CuBiOTe (space group P4/nmm), (100) surface, 8.0 Å film | PBE+rVV10L | IP: 3.78 eV
(0 0 1)-oriented Na4IrO4 surface (space group I4/m), 4.7 Å film | GGA-PBEsol | calculated energy band gap: 0.00 eV
ordered Al0.5Ga0.5P0.5As0.5 (space group R3m) | GGA-PBE | cell length a: 3.979 Å | c: 19.44 Å | density ρ: 3.786 g/cm3 | ⟨d_NN⟩: 2.409 Å | mean separation ⟨d⟩ between aluminum and its 4 closest neighbors: 2.433 Å | mean separation ⟨d⟩ between gallium and its 4 closest neighbors: 2.437 Å
Ta3NbC2 (space group P2/m), B substituting for C (site 2 of 4), 6.25% B | r²SCAN | N(E) within ~0.4 eV of E_F: 0.280 states/eV per atom
Cu3Au-type PtCu3, neutral missing platinum atom, 32-atom cell, Cu-rich | PET-OMat-S (machine-learned potential) | formation enthalpy: 1.32 eV
orthorhombic GeS, atomically thin sheet, 1 layer | rev-vdW-DF2 | cleavage energy E_cl: 0.50 J m-2
SnSi2N4 (space group P21/m), boron substituting for silicon (site 2 of 2), 1 in 8 | SCAN (remark: doubtful: it includes the strain energy of another functional's geometry) | substitutional energy: 3.34 eV
TaMo4, (0001) slab, about 14 Å thick ({111} on the underlying cubic axes) | r²SCAN | work function: 3.97 eV
HfSn2Te4SSe, atomically thin sheet | GGA-PBEsol | enthalpy of formation: -0.43 eV atom⁻¹
ordered Mg0.125Cd0.125Zn0.75O (space group Cm) | SevenNet-0 (machine-learned potential) | enthalpy of formation: -1.55 eV atom⁻¹
TiSn2Se6 (space group R-3), neutral lithium interstitial, 36-atom cell, from the pure elements | PBE+D3(BJ) | formation enthalpy: -2.28 eV
PtCuAl4 (space group R-3m), neutral missing aluminum atom (10-fold site), 24-atom cell | r2SCAN+SOC | N(E) within ~0.4 eV of E_F: 0.337 states/eV per atom
(1 0 0)-oriented CeZnSbO surface (space group P4/nmm), 6.1 Å film | GGA-PBEsol | surface energy: 0.82 J m-2
tetragonal PbTiO3 (space group P4mm) | GGA-PBEsol | cell length a: 3.861 Å [observed: a = 3.9 Å (tetragonal perovskite, ceramic, 300 K, powder XRD)]
Ta4Nb2CN2 (space group C2) | r²SCAN | N(E) within ~0.4 eV of E_F: 0.320 states/eV per atom | E_mix (ref. Ta6CN2 and Nb6CN2, both P-31m): -3.604 meV atom⁻¹
HfPt3Se4Te4 (space group P3m1), sheet, 2 layers | rev-vdW-DF2 (remark: doubtful) | work function: 5.50 eV
Si4H, atomically thin sheet, with F for the outermost H | GGA-PBE | IP: 6.62 eV
(0001)-oriented α-quartz SiO2 surface, 5.5 Å film | PW91 | IP: 8.29 eV [observed: SiO2 (amorphous): ionisation energy = 9.4 eV]
(11-20)-oriented InAl2P3 surface (space group P3m1), 4.0 Å film | GGA-PBE | electron affinity χ: 3.56 eV
(1 0 0)-oriented ordered Sr0.5Ca0.5TiO3 surface (space group I-42m), 5.5 Å film | r²SCAN | electron affinity χ: 2.16 eV
(1 1 0)-oriented ZB GaAs surface, 4.0 Å film | HSE06@PBE | calculated energy band gap: 2.25 eV [observed: bulk GaAs (cubic, F-43m): band gap = 1.4 eV (298 K)]
Y3AlN4 (space group R-3m), oxygen substituting for nitrogen (next to 6 Y), 1 in 16 | GGA-PBEsol | substitutional energy: -3.21 eV
CaF2-type NiSi2 | SCAN | N(E) within ~0.4 eV of E_F: 0.278 states/eV per atom
(0 0 1)-oriented face-centered cubic Rh surface, 15.2 Å film | GGA-PBEsol | surface energy: 2.76 J m-2